Ba1 Bi2 Zn2 (No. 139) by r²SCAN+D3(BJ)-ATM -> V/N 27.9 Å3/atom
S1 Sc3 Zn1 (No. 63) by PET-MAD-S 1.6 (machine-learned potential) -> V/N 20.3 Å3/atom
Li2 Na2 O3 S1 Zr1 (No. 8) by DFT-PBEsol -> V/N 13.3 Å3/atom
ordered ZnTe0.375Se0.625 (No. 8) by PET-MAD-S 1.6+D3(BJ) (machine-learned potential) -> V/N 24.4 Å3/atom
La5PSb4 (I4/mmm) by DFT-PBEsol -> V/N 32.2 Å3/atom
Co4 Ga2 Nb1 Ta1 (No. 123) by SCAN -> V/N 12.9 Å3/atom
ZnCuW2S8 (C2) by rev-vdW-DF2 -> V/N 21.1 Å3/atom
Cl1 Lu1 Mo1 O4 (No. 2) by DFT-r2SCAN -> V/N 16.7 Å3/atom
Au8 Ge1 Sb4 Si1 Sn2 (No. 12) by HISS -> V/N 21.7 Å3/atom
O2 V1 (No. 141) by DFT-r2SCAN -> V/N 10.8 Å3/atom [measured: O2 V1 (P21/c): volume = 9.84 Å³/atom (diffraction)]
Al2 Nb1 Ta2 (No. 127) by PET-MAD-S 1.6 (machine-learned potential) -> V/N 16.9 Å3/atom
As3 B4 P1 (No. 186) by DFT-PBEsol -> V/N 13.1 Å3/atom